Calculated properties

ordered Hf0.75Zr0.25Se0.75Te1.25 in P3m1, I_Te (site 1 of 5), 1 in 20 by HSE06+D3(BJ) -> DOS within ~0.4 eV of E_F 0.192 states/eV per atom
Ag3Cu3P2S8 in P1, Co substituting for Cu (site 2 of 3), 1 in 6 by evGW@r²SCAN -> theoretical largest energy gap near the Fermi level 0.974 eV, theoretical E_gap (HOMO-LUMO) 0.974 eV; vs experiment: undoped Ag1.5Cu1.5PS4 (alloy, Pmn21): band gap = 2.37 eV (diffuse reflectance)
KCuS in P63/mmc, neutral V_Cu, 24-atom cell, from the pure elements by PET-OMat-S (machine-learned potential) -> E_form -0.02 eV
Cd6SSe5 in Cmmm, (100) surface, 8.4 Å film by r²SCAN -> DOS within ~0.2 eV of E_F 0.113 states/eV per atom
Pt2AuSn6(10-10) slab in P-31m, 5.8 Å film by r²SCAN -> surface energy γ 0.87 J/m²
Cs2KRbMg2Cd2Sb4 in Fmm2 by HSE06 -> heat of formation -0.58 eV per atom
Nb3Mo in Fm-3m, neutral V_Mo, 32-atom cell by r²SCAN -> DOS within ~0.4 eV of E_F 1.100 states/eV per atom
RhPt2Zn in Cmmm, Fe_Rh, 1 in 8 by r²SCAN -> DOS within ~0.4 eV of E_F 0.659 states/eV per atom, spin polarization near the Fermi level -1.22 %, total spin moment per cell 1.737 μ_B, maximum local spin moment 3.386 μ_B
Zr2AgS4 in Fd-3m by HSE06 -> DOS within ~0.4 eV of E_F 0.352 states/eV per atom
MgHf2Ir3 in P4/mmm by r²SCAN -> volume per atom 16.7 Å3/atom
ordered MgS0.5Te0.5 in R3m, neutral V_Mg (next to 1 S and 3 Te), 64-atom cell by r²SCAN50 -> theoretical E_gap (HOMO-LUMO) 2.974 eV, total spin moment per cell 2 μ_B, maximum local spin moment 0.453 μ_B
SnS (tin monosulfide) in I4/m, (110) face, 11.8 Å film by r²SCAN -> surface energy γ 0.10 J/m²